Computed values

compound  space group  system  method  remark  result  lab value
TaSiC2  P3m1  In substituting for Ta, 1 in 9  r2SCAN meta-GGA  -  ΔE_sub 1.2 eV  -
NaBiS2  R-3m  -  DFT (PBE)  -  εs 48  -
GaSe  -  2D sheet  HSE06 hybrid DFT  -  IP 6.2 eV  -
MoSeS  P-3m1  -  PBE0  -  calculated widest band gap in the vicinity of the Fermi level 1.764 eV; calculated E_LUMO − E_HOMO 1.764 eV  MoSeS (Janus 1H monolayer, P3m1): optical gap = 1.75 eV (monolayer, 77 K, photoluminescence)
FeRh  -  (110) film, about 11 Å thick, with In for the outermost Fe  DFT (PBE)  -  magnetic moment 1.3 μ_B/atom  -
Al5P3Sb2  R3m  (11-20) slab, 8.2 Å film  optB88-vdW  -  electron affinity χ 4.2 eV  -
SiGe2N4  P21/m  (010) slab, 7.6 Å film  PBE0@PBE  -  IP 7.1 eV  -
Zr2HfS6  C2/m  2D sheet, 1 layer  rev-vdW-DF2  -  IP 6.7 eV  -
Fe2Co  -  (010) film, about 8 Å thick ({110} on the underlying cubic axes), with Ru for the outermost Fe  DFT-LDA  -  E_vac − EF 5.4 eV  -
B2 CdAg  -  (110) slab, 4.7 Å film  r2SCAN meta-GGA  doubtful  average DOS within approximately ±0.2 eV of the Fermi level 0.467 states/eV per atom  -
TiZrHf2N4  P-1  -  AM05  -  average DOS within approximately ±0.4 eV of the Fermi level 0.364 states/eV per atom  -
TaWN2  P-6  -  rVV10  -  calculated bandgap 0.0 eV  -
Si6C5Ge  Pmm2  -  DFT-LDA  -  average DOS within approximately ±0.4 eV of the Fermi level 0.081 states/eV per atom  -
MoTa2Si6  C222  (001) slab, 6.5 Å film  PET-MAD-S 1.6 (machine-learned potential)  -  surface energy 2.4 J/m2  -
Sb2OTe2  C2/m  -  PBE+D3(BJ)  -  unit-cell edge length a 11.74 Å; unit-cell parameter b 4.201 Å; lattice constant c 11.06 Å; density 6.504 g/cm³; mean nearest-neighbour (NN) spacing 2.529 Å; lattice parameter β (conventional cell) 105.5 deg  -
SrCaCd4Sb4  P-3m1  -  DFT (PBEsol)  -  volume per atom 29 Å³ per atom  -
Tc2ThSi2  I4/mmm  under +1.6% of biaxial strain in the (001) plane (on the ordered crystal's own axes)  AM05  -  average DOS within approximately ±0.4 eV of the Fermi level 0.861 states/eV per atom  -
rock-salt TiC  Fm-3m  -  revPBE  -  average DOS within approximately ±0.2 eV of the Fermi level 0.147 states/eV per atom  -
Si2CGe  P63mc  -  DFT (PBEsol)  -  average DOS within approximately ±0.4 eV of the Fermi level 0.242 states/eV per atom  -
Zr3Hf  P63/mmc  (0001) slab, 10.2 Å film  DFT (PBE)  doubtful: it includes the strain energy of another functional's geometry  surface energy 1.7 J/m2  -
VTiLa6O12  P-62m  -  r2SCAN meta-GGA  -  average DOS within approximately ±0.4 eV of the Fermi level 0.416 states/eV per atom; DOS spin polarization near EF 35.19 %; mixing energy relative to La3TiO6 and La3VO6 in the P-62m structure -0.561 meV atom⁻¹  -
SnHfZn2O6  Cm  -  DFT (PBE)  -  density 6.815 g/cm³; mean nearest-neighbour (NN) spacing 1.986 Å; unit-cell edge length a 13.13 Å; unit-cell parameter b 3.265 Å; lattice constant c 6.155 Å; lattice parameter β (conventional cell) 104.6 deg  -
AlGaInAsSb2  Cm  -  revPBE  doubtful: it includes the strain energy of another functional's geometry  mixing energy relative to Ga2AlAsSb2 and In2AlAsSb2 in the Cm structure -4.812 meV atom⁻¹  -
YBiO4  I41/amd  -  HSE06@PBE  -  calculated E_LUMO − E_HOMO 2.532 eV  -
α-NaFeO2-type BiKS2  -  (11-20) slab, 6.2 Å film  PBEsol+D3(BJ)  -  electron affinity χ 3.4 eV  -
Mg3SbAsP4  P-43m  -  r2SCAN meta-GGA  doubtful: the cell and its end members may not have kept one structure  mixing energy relative to Mg3Sb2P4 and Mg3As2P4 in the P-43m structure -42.52 meV atom⁻¹  -
NaH  I4/mmm  neutral Na vacancy (V_Na), under +1% of biaxial strain in the (001) plane, 32-atom cell  DFT (PBEsol)  -  net spin magnetisation per cell 0.979 μB; largest single-site spin moment (m_max) 0.071 μB  -
SrAg4SbBi  R3m  Mg substituting for Ag (next to 9 Ag, 1 Bi, 3 Sb and 1 Sr), 1 in 16  DFT (PBEsol)  -  ΔE_sub -0.6 eV  -
TiHf4C2N3  Cm  -  DFT (PBE)  -  average DOS within approximately ±0.4 eV of the Fermi level 0.258 states/eV per atom  -
Nb2C  Pnma  neutral C vacancy (V_C), 24-atom cell  DFT (PBEsol)  -  average DOS within approximately ±0.4 eV of the Fermi level 0.600 states/eV per atom  -
AgCuAs2S2  Pmn21  neutral Cu-on-S antisite (next to 3 Ag and 1 As), 24-atom cell  DFT (PBE)  -  mean outward relaxation of the nearest neighbours around the defect -0.104 Å; largest host-atom relaxation distance 0.595 Å  -
MoPt2-type Ni2V  -  (001) slab, 3.8 Å film  r2SCAN+rVV10  -  E_vac − EF 5.0 eV  -